First-principles data

[DFT-PBEsol] Ga2Al3P2As3 in #160 (remark: without LO-TO splitting): highest zone-center phonon = 434 cm-1
[DFT (r2SCAN)] CsRbCaH4 in I4mm, +1.5% shear strain between [100] and [001] (remark: without LO-TO splitting): highest zone-center phonon = 1095 cm-1
[hybrid DFT (HSE06)] Mn2FeGe in F-43m (remark: doubtful; without LO-TO splitting): highest zone-center phonon = 214 cm-1
[hybrid DFT (HSE06)] Sc2ZrZn in #123 (remark: without LO-TO splitting): highest zone-center phonon = 197 cm-1
[rVV10] AuYTe2 in R3m (remark: without LO-TO splitting): highest zone-center phonon = 205 cm-1
[HSE06+D3(BJ)] Hf3S5Se in #8 (remark: without LO-TO splitting): highest zone-center phonon = 341 cm-1
[PET-OMat-S (machine-learned potential)] AgIr7 in P4/mmm (remark: without LO-TO splitting): highest zone-center phonon = 195 cm-1
[rev-vdW-DF2] full-Heusler LiRh2Si (remark: without LO-TO splitting): highest zone-center phonon = 495 cm-1
[hybrid DFT (HSE06)] SrAuP in #187 (remark: without LO-TO splitting): highest zone-center phonon = 221 cm-1
[DFT (LDA)] BeSiSb2 in #122 (remark: without LO-TO splitting): highest zone-center phonon = 521 cm-1
[r2SCAN+D4] Li6PO5Br in F-43m, on the lattice of Li6PO5Cl (remark: without LO-TO splitting): highest zone-center phonon = 1045 cm-1
[DFT-PBEsol] MgSO4 in #82, +0.5% uniaxial strain along [001] (remark: without LO-TO splitting): highest zone-center phonon = 1111 cm-1 [experiment: unstrained MgSO4 (Pnma): highest zone-centre phonon 1256 cm⁻¹ (powder, Raman spectroscopy)]
[DFT-PBEsol] RhAgCu4 in #216 (remark: without LO-TO splitting): highest zone-center phonon = 380 cm-1
[DFT-PBEsol] Sc3GaAl2N6 in #164 (remark: without LO-TO splitting): highest zone-center phonon = 735 cm-1
[DFT-PBEsol] AlAs, +4.5% shear strain between [001] and [110] (remark: without LO-TO splitting): highest zone-center phonon = 357 cm-1 [experiment: unstrained AlAs (zinc blende, F-43m): highest zone-centre phonon 363 cm⁻¹ (Raman)]
[DFT-PBEsol] K2SnBrI3 in #71 (remark: without LO-TO splitting): highest zone-center phonon = 118 cm-1